DFT results

Formula; Space group; Case; Functional; Remark; Result; lab value
In2Ga2PSb3; R3m; S(Sb) (next to 4 Ga), 16.7% S doping; vdW-DF-cx; -; N(E) within ~0.4 eV of E_F 0.125 states/eV per atom; -
LaTi3Si4; Pm; Sb(Si) (site 3 of 4), 12.5% Sb doping; DFT (PBE); -; N(E) within ~0.4 eV of E_F 0.616 states/eV per atom; -
Mg4GaBi; R-3m; -; DFT (PBE); -; N(E) within ~0.4 eV of E_F 0.178 states/eV per atom; -
Ta2Si; Ibam; at a (100) biaxial strain of -1%; MS2; -; N(E) within ~0.4 eV of E_F 0.558 states/eV per atom; -
Ca3TiCBi2; P-6m2; Ge(Bi), 1 of 8 replaced; DFT (PBE); -; N(E) within ~0.4 eV of E_F 0.702 states/eV per atom; -
SnReS3Se; P3m1; W(Sn), 1 of 4 replaced; vdW-DF-cx; -; N(E) within ~0.4 eV of E_F 0.459 states/eV per atom; -
TaNb3S8; -; isolated sheet; DFT (PBEsol); -; "N(E) within ~0.4 eV of E_F 0.645 states/eV per atom; maximum phonon frequency at Γ (simulation cell) 384.3 1/cm"; -
Ta2NbC3; R32; -; DFT (PBE); -; N(E) within ~0.4 eV of E_F 0.735 states/eV per atom; -
Ru2CoNiAl4; Cmmm; Ir(Ru), 25% Ir doping; DFT (PBEsol); -; N(E) within ~0.4 eV of E_F 0.437 states/eV per atom; -
HfVS4; P-3m1; Ta substituting for Hf, 1 in 4; PBE+D3(BJ); -; "N(E) within ~0.4 eV of E_F 0.448 states/eV per atom; spin polarisation near the Fermi level 54.84 %; net spin magnetization integrated over the cell 4.179 μB; largest single-site spin moment (m_max) 1.068 μB"; -
GeAs; P4/mmm; -; r2SCAN meta-GGA; -; N(E) within ~0.4 eV of E_F 0.385 states/eV per atom; -
Ta2GaC MAX phase; P63/mmc; -; DFT (PBE); -; N(E) within ~0.4 eV of E_F 0.346 states/eV per atom; -
Hf6NiSb2; P-62m; Bi(Sb), 16.7% Bi doping; r2SCAN meta-GGA; -; N(E) within ~0.4 eV of E_F 0.562 states/eV per atom; -
In; I4/mmm; Zn(In), 1 of 27 replaced; DFT-LDA; -; N(E) within ~0.4 eV of E_F 0.441 states/eV per atom; -
Ti2TaNbRu4; R-3m; neutral Nb(Ru) (next to 1 Nb, 3 Ta and 4 Ti), cell size N_atoms = 32; r2SCAN meta-GGA; -; N(E) within ~0.4 eV of E_F 0.691 states/eV per atom; -
HfZrS2Te2; P3m1; neutral Hf vacancy, 24-atom cell; r²SCAN+D3(BJ); -; N(E) within ~0.4 eV of E_F 0.177 states/eV per atom; -
Pt4GeSi3; Pm; neutral Si(Pt) (site 4 of 4), cell size N_atoms = 32; r²SCAN+D3(BJ); -; N(E) within ~0.4 eV of E_F 0.277 states/eV per atom; -
WMoTe4; Pmn21; -; revPBE; -; N(E) within ~0.4 eV of E_F 0.323 states/eV per atom; -
rock salt ZrN; -; neutral V(Zr), cell size N_atoms = 32; DFT (PBE); -; N(E) within ~0.4 eV of E_F 0.325 states/eV per atom; -
HfMoCN; P3; -; DFT (PBEsol); -; N(E) within ~0.4 eV of E_F 0.313 states/eV per atom; -
CsCo2As2; I4/mmm; Ni substituting for Co, 1 in 10; optB88-vdW; -; N(E) within ~0.4 eV of E_F 0.626 states/eV per atom; -
LiFe2ZnAs2; P4mm; Cu(Li), 1 of 4 replaced; r2SCAN meta-GGA; -; N(E) within ~0.4 eV of E_F 0.548 states/eV per atom; -
Hf3Ta3BC5; P1; -; DFT (PBEsol); -; N(E) within ~0.4 eV of E_F 0.268 states/eV per atom; -
SnGeSe4; P-3m1; neutral V(Ge), cell size N_atoms = 36; PBE+D3(BJ); -; N(E) within ~0.4 eV of E_F 0.274 states/eV per atom; -
Zr8CN7; P-1; neutral Zr vacancy (site 4 of 4), 32-atom cell; DFT (PBE); -; N(E) within ~0.4 eV of E_F 0.275 states/eV per atom; -
cubic PtBi2; -; -; DFT (PBE); -; N(E) within ~0.4 eV of E_F 0.407 states/eV per atom; -
L10 PtFe; P4/mmm; -; rSCAN; not the ground state; "N(E) within ~0.4 eV of E_F 0.637 states/eV per atom; largest single-site spin moment (m_max) 3.251 μB"; ordered moment = 2.8 μB (for Fe, by neutron diffraction, on a bulk sample)
WIrO4; Cmmm; neutral Ir(W), cell size N_atoms = 24; DFT (PBEsol); -; N(E) within ~0.4 eV of E_F 0.339 states/eV per atom; -
TaNbC2; P-6m2; -; DFT-LDA; -; N(E) within ~0.4 eV of E_F 0.728 states/eV per atom; -
TaMoS4; P-6m2; at a (0001) biaxial strain of -1.2%; PBE+D3(BJ); -; N(E) within ~0.4 eV of E_F 0.331 states/eV per atom; -
güggenite (MgCu2O3); -; -; DFT-LDA; -; N(E) within ~0.4 eV of E_F 0.351 states/eV per atom; -
Nb2W2S7Se; P3m1; neutral W(Nb) (next to 6 S), cell size N_atoms = 36; DFT-LDA; doubtful: the average over energy may be far from the value at the Fermi level itself, and can even change the other way; N(E) within ~0.4 eV of E_F 0.330 states/eV per atom; -